When As_P in BaPPt₂ (space group I4₁/amd) (1 in 8) is calculated with PET-OMAD-S (machine-learned potential), the substitution energy is 0.72 eV. We ran r²SCAN on Mo_V in alpha-copper(II) orthovanadate (1 in 4) and found that its unit cell dimension a is 5.188 Å, its b is 5.385 Å, its c lattice constant is 6.552 Å, its average nearest-neighbor distance at the 4-coordinate dopant site is 1.783 Å and its volume change per atom is 2.324 %. We ran HSE06 on BaSSe₅Ta₂ (space group Cm) and found that its average nearest-neighbor distance for sulfur atoms is 2.530 Å and its average nearest-neighbor distance for selenium atoms is 2.424 Å. When Pb₂S₃Sn(010) surface (space group Pmmn) (12.4 Å film) is calculated with PBEsol, the electron affinity χ is 3.35 eV. When Al₂Au₆Cu(001) surface (space group Fmmm) (12.4 Å film) is calculated with HSE06, the work function φ is 4.76 eV. We ran HSE06+D3(BJ) on Ga8TeSe3S4 (space group Pm) and found that its calculated width of the largest electronic gap close to EF is 1.853 eV and its calculated E_gap (HOMO-LUMO) is 1.853 eV. When AlAsGa₂Te₃(010) surface (space group Cm) (4.1 Å film) is calculated with HSE06, the electron affinity χ is 3.43 eV. We ran r2SCAN+D3(BJ) on Se_Ga (q = 0) (site 4 of 4) in Ga₄SSe₃ (space group C2/m) (32-atom cell) and found that its total spin magnetic moment of the cell is 1 μ_B and its largest single-site spin moment (m_max) is 0.379 μ_B. When a neutral Cu vacancy in CaCu6O8 (space group Fm-3m) (30-atom cell, from the pure elements) is calculated with SevenNet-l3i5 (machine-learned potential), the defect formation energy is 2.39 eV. When Ba substituting for Ra in Ra2MgSb2 (space group Ibam) (1 in 12) is calculated with RS-DDH, the calculated width of the largest electronic gap close to EF is 1.229 eV and the calculated E_gap (HOMO-LUMO) is 1.229 eV. When Te_Ti (q = 0) in a sheet of GeTe₃Ti (30-atom cell, from the pure elements) is calculated with SevenNet-l3i5 (machine-learned potential), the defect formation energy is 2.06 eV. We ran r²SCAN on GeSeSnTe(010) surface (space group Cc) (12.6 Å film) and found that its IP is 4.79 eV. When LaP₂Sb(010) surface (space group Cm) (7.9 Å film) is calculated with HSE06, the electron affinity χ is 4.35 eV. When the (101) surface of Nb3IrPt2 (space group P4/mmm) (10.9 Å film) is calculated with r2SCAN+SOC, the work function φ is 4.51 eV. We ran TASK on C_Br (q = 0) in Ba₂BrCIN₂ (space group Cm) (28-atom cell) and found that its total spin magnetic moment of the cell is 3 μ_B. When V_Cr (q = 0) in CrN₂Ni (space group I4̄2d) (32-atom cell) is calculated with r²SCAN (remark: doubtful), the density of states within about 0.4 eV of the Fermi energy is 0.388 states/eV per atom, the spin polarisation in the vicinity of the Fermi level is -50.61 %, the total spin magnetic moment of the cell is 5.91 μ_B and the largest single-site spin moment (m_max) is 1.406 μ_B. When Ca₂MnPd₉ (space group P4/mmm) is calculated with optB88-vdW, the density of states within about 0.4 eV of the Fermi energy is 0.786 states/eV per atom, the spin polarisation in the vicinity of the Fermi level is -2.25 % and the largest single-site spin moment (m_max) is 3.853 μ_B. When Bi12SnO20 (space group I23) is calculated with DSH, the calculated width of the largest electronic gap close to EF is 4.108 eV and the calculated E_gap (HOMO-LUMO) is 4.108 eV. Experiment gives Bi12SnO20 (I23) a band gap of 2.86 eV (powder, 295 K, diffuse reflectance). When Cuᵢ (q = 0) in AsGa₇P₆ (space group R3m) (42-atom cell, from the pure elements) is calculated with r²SCAN, the defect formation energy is 2.39 eV. When Ba₃Ge₂Mg(010) surface (space group Ibam) (7.7 Å film) is calculated with HSE06, the calculated Eg^dir is 0.437 eV. When FeNi₅ (space group Cmmm) is calculated with PBEsol, the polycrystalline longitudinal elastic wave velocity vl is 6.371 km/s, the transverse sound velocity vt of the polycrystalline aggregate is 3.461 km/s and the Debye temperature ΘD from the average sound velocity is 524.6 K. We ran HSE06+D3(BJ) on an isolated sheet of I₂OTh (space group R3m) (2 layers) and found that its electron affinity χ is 3.91 eV. When the (112̄0) surface of lanthanum fluoride selenide (LaSeF) (space group P6₃/mmc) (6.3 Å film) is calculated with LDA, the electron affinity χ is 3.03 eV. When potassium niobium oxide (KNbO₃) (space group Pm3̄m) is calculated with r²SCAN, the calculated band gap is 1.93 eV. We ran PBEsol on V_Zr (q = 0) in C₅MoTa₂Zr₂ (space group C2/m) (30-atom cell) and found that its density of states within about 0.4 eV of the Fermi energy is 0.289 states/eV per atom. When Al_Ga (q = 0) in a sheet of AlGaSe₃ (60-atom cell) is calculated with rMS-RPBEl, the electron affinity χ is 3.71 eV. We ran N12 on SnV₈(101) surface (space group I4/mmm) (8.6 Å film) and found that its density of states within about 0.2 eV of the Fermi energy is 1.230 states/eV per atom. When Cl₆Cs₂Th(111) surface (space group Fm3̄m) (18.5 Å film) is calculated with PBEsol, the IP is 7.07 eV. When AlAuS₂(001) surface (space group C2/c) (14.6 Å film) is calculated with HSE06, the γ_surf is 0.29 J/m². When HgS₃TeZn₃(112̄0) surface (space group P3m1) (6.0 Å film) is calculated with EV93, the electron affinity χ is 3.36 eV. When Ga₃La(001) surface (space group C2/m) (20.8 Å film) is calculated with LDA, the calculated band gap is 0.00 eV. When the (10-10) surface of MoNiAs (space group P-62m) (15.5 Å film) is calculated with HSE06 (remark: doubtful: it includes the strain energy of another functional's geometry), the γ_surf is 1.94 J/m².